Crystal & Space group & System & Theory & Remark & Result & experiment \\
\hline
alpha-stannous selenide & Pnma, no. 62 & - & BEEF-vdW & - & calculated band gap 0.87 eV & band gap 0.92 eV (single crystal, grown by chemical vapour transport) \\
monoclinic calcium metavanadate & C2/m, no. 12 & cell and ions relaxed in r2SCAN+rVV10 & r²SCAN & of the electrons alone, at long wavelengths & refractive index 1.98; birefringence 0.243 & - \\
β-manganous sulfide & F$\bar{4}$3m, no. 216 & - & revPBE+D3 & D3 may have made this false & spin moment of Mn 3.69 μB & ordered moment 5 μB (β, for Mn, 4.7 K) \\
hexagonal dinickel phosphide & P$\bar{6}$2m, no. 189 & - & MS2 & - & spin moment of Ni 0.00 μB & - \\
Ti3O5(OH)2 & C2/m & - & optB86b-vdW & - & volume 11.6 Å³ per atom & volume 11.31 Å³/atom (300 K, diffraction) \\
monoclinic Ba$_{3}$Ta$_{2}$Se$_{9}$ & P2$_{1}$/c, no. 14 & - & BLYP & it relaxed far from the starting structure & calculated band gap 1.69 eV & band gap 1.6 eV (monoclinic Ba3TM2Se9 type, powder, 298 K, UV-vis diffuse reflectance) \\
BiTeI & P3m1 & on the r2SCAN+rVV10 structure & r2SCANh & - & calculated least direct gap 1.89 eV & BiTeI (P-3m1): band gap 0.38 eV \\
monoclinic zirconium trisulphide & P2$_{1}$/m, no. 11 & - & r2SCAN+rVV10 & - & cohesive energy 5.24 eV per atom & - \\
dwornikite (NiSO$_{4}$·H$_{2}$O) & - & - & HSE06 & - & volume 9.7 Å³ per atom & volume 9.49 Å³/atom (113 K, diffraction) \\
CsCu2I3 & Cmcm & - & PBE & - & lattice constant a 10.191 Å; lattice constant b 13.731 Å; lattice constant c 6.425 Å & a = 10.548, b = 13.172, c = 6.097 Å (diffraction, on the paper's own axes) \\
Sr4V2O4(Se2O5)(SeO3)4 & Fdd2 & - & optB86b-vdW & - & lattice constant a 12.169 Å; lattice constant b 25.033 Å; lattice constant c 12.763 Å & a = 12.158, b = 25.161, c = 12.859 Å (296 K, diffraction, on the paper's own axes) \\
cubic diamond (carbon) & - & - & HSE06+D3 & - & highest phonon at Γ with LO-TO splitting 1386 cm⁻¹ & zone-centre LO phonon 39.9 THz (diamond, degenerate LO-TO mode) \\
B27-titanium monoboride & - & - & LDA & - & net magnetic moment 0.00 μB per atom & - \\
cubic perovskite potassium trifluoromanganate & Pm$\bar{3}$m, no. 221 & - & optB88-vdW & - & volume 14.8 Å³ per atom & volume 14.68 Å³/atom (240 K, diffraction) \\
LiGaSe2 & Pna21 & on the r2SCAN structure & G₀W₀@r2SCAN, plus r2SCAN's shift by spin-orbit coupling & - & calculated least direct gap 3.68 eV & band gap 3.66 eV (at 80 K, from the optical absorption edge, on a single crystal) \\
orthorhombic BaLa$_{2}$In$_{2}$Se$_{7}$ & Pbam, no. 55 & cell and ions relaxed in r2SCAN+rVV10 & G₀W₀@r2SCAN, plus r2SCAN's shift by spin-orbit coupling & - & calculated least direct gap 1.82 eV & - \\
Heusler Rh2MnSn & Fm-3m & - & r2SCANh & - & spin moment of Rh 0.52 μB; spin moment of Mn 4.15 μB & - \\
orthorhombic Sm$_{4}$GaSbS$_{9}$ & Aea2, no. 41 & - & optB86b-vdW & 4f levels left out & calculated band gap 2.12 eV & band gap 2.23 eV (orthorhombic) \\
CoGa2O4 & Imma & on the r2SCAN structure & HSE06 & on the structure from r²SCAN, of the electrons alone, at long wavelengths & refractive index 1.97; birefringence 0.0222 & CoGa2O4 (spinel, Fd-3m): refractive index 1.999 (single crystal, at 600 nm, ellipsometry) \\
NaCl-type yttrium monosulphide & - & - & optB86b-vdW & - & formation energy -2.17 eV per atom & - \\
rock-salt RbBr & Fm-3m & - & PBE & - & static dielectric constant 5.7 & static permittivity 4.86 (NaCl type) \\
orthorhombic lithium manganese(II) phosphate & Pnma, no. 62 & - & LDA & - & static dielectric constant 9.8 & - \\
KIO4 & I41/a & - & r2SCAN+rVV10, corrected for spin-orbit coupling & - & formation energy -0.79 eV per atom & formation enthalpy -467.2 kJ/mol (298 K) \\
C15 yttrium dialuminide & - & - & HSEsol & - & elastic constant C33 194 GPa; elastic constant C44 64.2 GPa; elastic constant C66 64.2 GPa & - \\
hexagonal Co$_{2}$Al$_{5}$ & P6$_{3}$/mmc, no. 194 & - & PBEsol & - & volume 13.5 Å³ per atom & volume 13.67 Å³/atom (diffraction) \\
samarium monoaluminate perovskite & - & - & PBE+D3 & - & volume 10.5 Å³ per atom & volume 10.46 Å³/atom (diffraction) \\
tetragonal K$_{3}$NaSn$_{3}$Se$_{8}$ & P4/nbm, no. 125 & - & r2SCAN+D4 & - & volume 30.4 Å³ per atom & - \\
szomolnokite (FeSO$_{4}$·H$_{2}$O) & - & - & r2SCAN+rVV10 & - & formation energy -1.39 eV per atom & formation enthalpy -297.3 kcal/mol for FeSO4(H2O), or -1.432 eV/atom (szomolnokite) \\
LiIO3 & P63 & - & PBE & - & volume 14.1 Å³ per atom & volume 13.44 Å³/atom (diffraction) \\
Ti2GeC MAX phase & P63/mmc & - & vdW-DF-cx & - & volume 13.1 Å³ per atom & - \\
α-germanium & - & - & rVV10 & - & volume 24.5 Å³ per atom & volume 22.63 Å³/atom (diffraction) \\
rhombohedral Li$_{3}$Al$_{2}$ & R$\bar{3}$m, no. 166 & - & revPBE & - & lattice constant a 4.493 Å; lattice constant c 14.259 Å & a = 4.508, c = 14.259 Å \\